DFT results

AlInO8V2 (C2/m); GGA-PBEsol; bulk modulus: 97 GPa
TiTe2 (titanium ditelluride) (P63mc), V_Te^0 center (site 2 of 2), supercell size: 24 atoms, chemical potential limit: Te-rich; DFT-LDA (remark: doubtful: it includes the strain energy of another functional's geometry); formation energy: 2.58 eV
RbSb (P21/c), (010) surface, 17.9 Å film; HSE; work function: 3.02 eV
α-lithium iridate; DFT-LDA; theoretical band gap: 0.22 eV [experiment: band gap = 0.34 eV (optical conductivity onset)]
HfZrTi2Ni4Si4 (Cm); SevenNet-l3i5 (machine-learned potential) (remark: doubtful: it relaxed to a cell whose proportions differ from the given one's by over 8%); formation energy: -0.48 eV per atom
AgI6NaTe (R3); HSE06+D3; shear modulus (Hill average): 4.60 GPa; Young's modulus (Hill average): 11.81 GPa; energy of mixing from Ag2TeI6 and Na2TeI6 in the R-3 structure: 2.913 meV/atom; Poisson's ratio (Hill average): 0.285
Bi2GeSnTe5 (R3m), Ge_Sn^0 center, relative to the pure elements, supercell of 36 atoms; rev-vdW-DF2 (remark: doubtful: it includes the strain energy of another functional's geometry); formation energy: 0.34 eV
Br2Cs2I4Nb (I4/mmm), Fe_Nb center, 1-in-4 replacement; r²SCAN; lattice constant a: 8.268 Å; lattice constant c: 11.05 Å; mean distance from the doped site to its 6 nearest neighbours: 2.738 Å; change in volume per atom: 0.575 %